Calculated properties

We ran r²SCAN+rVV10 on CsSr2Br5 (I4/mcm) and found that its calculated E_gap is 5.07 eV.
We ran DFT (PBE) on delta′-LiAl3 (Pm-3m, No. 221) and found that its density is 2.24 g/cm3, its energy above the lowest-energy combination of other phases is -6 meV atom⁻¹, its cohesion energy is 3.07 eV atom⁻¹ and its density of states at the Fermi energy is 0.33 per eV per atom.
When MnCuP (manganese copper phosphide) (Pnma, No. 62) is calculated with r2SCAN meta-GGA, the net magnetization is 0.00 Bohr magnetons per atom.
When Mo1 S2 Se2 W1 (P-6m2, No. 187) is calculated with r²SCAN+rVV10, the ΔHf is -0.82 eV atom⁻¹.
When Li1 Mn2 N1 S1 (P4/mmm, No. 123) is calculated with r2SCAN meta-GGA, the largest atomic magnetic moment is 3.67 μ_B, the magnetic polarization J is 0.00 T and the E(lowest non-FM order) − E(FM) is -363.9 meV per magnetic atom.
When LiMgMn2Te4 (lithium magnesium manganese telluride) (I-4, No. 82) is calculated with DFT (PBE), the density is 4.27 g/cm3, the energy above the lowest-energy combination of other phases is 97 meV atom⁻¹, the cohesion energy is 2.99 eV atom⁻¹ and the density of states at the Fermi energy is 0.45 per eV per atom.
We ran r2SCAN meta-GGA on Th2ZrPt3Sn3 intermetallic (P3m1, No. 156) and found that its cell volume per atom is 24.6 Å^3/atom.
When MnMoN (manganese molybdenum nitride) (I4_1md, No. 109) is calculated with r2SCAN meta-GGA, the ΔHf is -0.36 eV atom⁻¹.
We ran HSE06 hybrid DFT on Ba1 Cu1 Lu1 S2 Te1 (Cmcm, No. 63) and found that its ΔHf is -1.69 eV atom⁻¹.
When CsAuF3 (cesium gold fluoride) (I4/mmm, No. 139) is calculated with r2SCAN meta-GGA, the cell volume per atom is 20.6 Å^3/atom.
We ran r²SCAN+U on Na3Ni2O5 (sodium nickel oxide) (P2_1/m, No. 11) and found that its cell volume per atom is 10.3 Å^3/atom.
We ran r²SCAN+rVV10 on Cl6 O1 P2 (P-1, No. 2) and found that its cell volume per atom is 25.5 Å^3/atom.
When TiV2O6 (titanium vanadium oxide) (P4_2/mnm, No. 136) is calculated with r2SCAN meta-GGA, the net magnetization is 0.22 Bohr magnetons per atom.
We ran r²SCAN+U on Rb2LiCoF6 (Fm-3m) and found that its decomposition energy per F2 released is 4.26 eV per molecule and its relative mass loss Δm/m0 for the first F2 release step is 5.4 %.
When Bi1 Br1 Cd1 O2 (I4mm, No. 107) is calculated with HSE06 hybrid DFT, the calculated Eg (direct) is 2.86 eV.
We ran r2SCAN meta-GGA on Na2FeO3 (Cmcm) and found that its cell volume per atom is 15.4 Å^3/atom.
We ran r²SCAN+rVV10 on AgSrScSe3 (silver strontium scandium selenide) (Cmcm, No. 63) and found that its density is 5.58 g/cm3, its energy above the lowest-energy combination of other phases is 55 meV atom⁻¹ and its cohesion energy is 4.52 eV atom⁻¹.
When Mn6FeOsIr2 intermetallic (I4_1md, No. 109) is calculated with r2SCAN meta-GGA, the cell volume per atom is 13.5 Å^3/atom.
When ordered Hg0.25Cd0.75 (R-3m, No. 166) is calculated with r²SCAN+rVV10, the net magnetization is 0.00 Bohr magnetons per atom.
We ran r²SCAN+U on MnSO4 (Pmn21) and found that its cell volume per atom is 11.6 Å^3/atom. As measured, MnSO4 (Cmcm) has a volume of 12.09 Å³/atom (diffraction).
We ran DFT (PBE) on ZrVMo intermetallic (Imma, No. 74) and found that its cell volume per atom is 17.4 Å^3/atom.
We ran r²SCAN+rVV10 on Na6FeCl8 (sodium iron chloride) (Fm-3m, No. 225) and found that its density is 2.36 g/cm3, its energy above the lowest-energy combination of other phases is 4 meV atom⁻¹ and its cohesion energy is 3.42 eV atom⁻¹.
We ran r2SCAN meta-GGA on Fe4Co2B3 (iron cobalt boride) (I4/mcm, No. 140) and found that its net magnetization is 1.35 Bohr magnetons per atom.
When AcGa2Si2 (actinium gallium silicide) (I4/mmm, No. 139) is calculated with r2SCAN meta-GGA, the shear modulus G is 20 GPa and the Young modulus is 54 GPa.